Computed values

When romarchite (stannous oxide) (-2.4% strain applied along the [110] axis) is calculated with rVV10, the ΔE vs. the undeformed cell is 5.285 meV atom⁻¹ and the axial stress under uniaxial loading (tensile positive) is -3.808 GPa.
We ran PBEsol on Nb2Se3 [P21/m] (+2.4% biaxial strain in the (100) plane) and found that its atomic volume is 20.0 A^3/atom. In the lab, unstrained Nb2Se3 (P21/m) shows a volume of 20.02 Å³/atom (diffraction).
When rhombohedral BeMg<sub>3</sub>S<sub>2</sub>Se<sub>2</sub> [#160] (-0.75% isotropic strain within the (10-10) plane) is calculated with HSE06, the calculated min. direct gap is 3.555 eV, the hole effective mass (harmonic mean over directions) is 0.633 mₑ, the ΔE vs. the undeformed cell is 0.702 meV atom⁻¹ and the average in-plane stress (tensile positive) is -0.647 GPa.
When CaFe2C2 [I4/mmm] (at 2 GPa) is calculated with MS2, the D(E) averaged from about 0.2 eV below to about 0.2 eV above E<sub>F</sub> is 0.513 states/eV per atom.
We ran evGW@r2SCAN on rhombohedral NiMoF<sub>6</sub> [#148] (+2.4% strain applied along the [0001] axis) and found that its calculated min. direct gap is 4.528 eV.
When TaV2Si6 [C222] (+1.5% biaxial strain in the (001) plane) is calculated with PET-MAD-S 1.6 (machine-learned potential), the ΔE vs. the undeformed cell is 6.887 meV atom⁻¹ and the average in-plane stress (tensile positive) is 5.354 GPa.
We ran r2SCAN on trigonal AgCuF<sub>6</sub> [#149] (applied [1-100]–[0001] shear of +1.2%) and found that its reflectance (589 nm) is 40.02 %, its n at 589 nm is 1.834, its extinction coefficient κ (λ = 589 nm) is 2.049, its n at 193 nm is 0.783 and its extinction coefficient κ (λ = 193 nm) is 0.191.
We ran r2SCAN on rhombohedral Mo<sub>4</sub>C<sub>3</sub> [#166] and found that its atomic volume is 11.4 A^3/atom.
We ran r2SCAN on monoclinic Ba<sub>2</sub>Ir<sub>3</sub>O<sub>8</sub> [#12] and found that its a is 11.93 Å, its cell parameter along the b axis is 6.471 Å, its lattice parameter c is 5.465 Å, its mass density is 8.228 g cm⁻³, its average nearest-neighbor distance ⟨d<sub>NN</sub>⟩ is 2.095 Å and its conventional unit cell angle β is 110.5 degrees.
When SrCr7O12 [Im-3] is calculated with PBEsol, the D(E) averaged from about 0.4 eV below to about 0.4 eV above E<sub>F</sub> is 0.465 states/eV per atom, the degree of spin polarisation around E<sub>F</sub> is 99.89 % and the maximum site-projected spin moment is 2.990 μ_B.
We ran r2SCAN+rVV10 on monoclinic Ni<sub>2</sub>Se<sub>3</sub> [#11] and found that its D(E) averaged from about 0.2 eV below to about 0.2 eV above E<sub>F</sub> is 0.688 states/eV per atom.
We ran MACE-MPA-0 (machine-learned potential) on tetragonal MgAu<sub>4</sub>P<sub>2</sub> [#136] (remark: without LO-TO splitting) and found that its top zone-centre optical mode is 303 cm-1.
We ran HSE06+BSE on TiGeO4 [I-4] (+1.5% biaxial strain in the (001) plane) and found that its binding energy of the first direct exciton is 2.204 eV, its E<sub>X</sub> (lowest bright state) is 4.330 eV and its refractive index at 589 nm including excitonic effects is 1.729.
When a nanosheet of PtSeTe is calculated with r2SCAN, the ionization potential is 5.57 eV.
We ran optPBE-vdW on orthorhombic nickel monosilicide [#59] (applied [001]–[010] shear of +3.38%) and found that its reflectance (589 nm) is 55.48 %, its n at 589 nm is 3.338, its extinction coefficient κ (λ = 589 nm) is 3.342, its n at 193 nm is 1.517 and its extinction coefficient κ (λ = 193 nm) is 2.703. In experiments on NiSi (Pnma), the refractive index is 5.343 (at 12398 nm, polycrystalline film).
When Zr2W3TiC6 [P4mm] (-1% biaxial strain in the (100) plane) is calculated with r2SCAN-L, the D(E) averaged from about 0.4 eV below to about 0.4 eV above E<sub>F</sub> is 0.401 states/eV per atom.
When rhombohedral InGa<sub>3</sub>Al<sub>4</sub>As<sub>8</sub> [#160] is calculated with HSE06, the calculated min. direct gap is 1.443 eV.
When alpha-tin [#227] is calculated with HSE12s, the D(E) averaged from about 0.2 eV below to about 0.2 eV above E<sub>F</sub> is 0.010 states/eV per atom.
We ran PBEsol+DMFT on tetragonal Hf<sub>3</sub>Fe<sub>2</sub>Ni [#139] and found that its max. long-lived d moment (PM state) is 0.256 μ_B, its highest instantaneous on-site magnetic moment of the d electrons is 1.684 μ_B and its mass enhancement m*/m is 1.288.
When YTi3N4 [P63/mmc] is calculated with PET-OMAD-S (machine-learned potential), the bulk modulus B is 233 GPa.
When orthorhombic Nb<sub>5</sub>In<sub>3</sub> [#65] is calculated with PBEsol, the mass density is 9.026 g cm⁻³, the average nearest-neighbor distance ⟨d<sub>NN</sub>⟩ is 2.887 Å, the a is 8.910 Å, the cell parameter along the b axis is 8.931 Å, the lattice parameter c is 3.741 Å and the mean distance between the niobium site and the 12 closest atoms is 2.987 Å.
When tetragonal Cs<sub>2</sub>MgZnP<sub>2</sub> [#115] is calculated with PBEsol, the calculated bandgap is 0.76 eV.
We ran PBEsol on tetragonal FeIr<sub>9</sub>Cu<sub>2</sub> [#123] and found that its mass density is 19.55 g cm⁻³, its average nearest-neighbor distance ⟨d<sub>NN</sub>⟩ is 2.663 Å, its a is 3.782 Å, its lattice parameter c is 11.36 Å and its mean distance between the iridium site and the 12 closest atoms is 2.675 Å.
We ran r2SCAN on monoclinic CoPt<sub>3</sub>Cu<sub>4</sub> [#12] and found that its net spin moment is 0.26 μ_B/atom.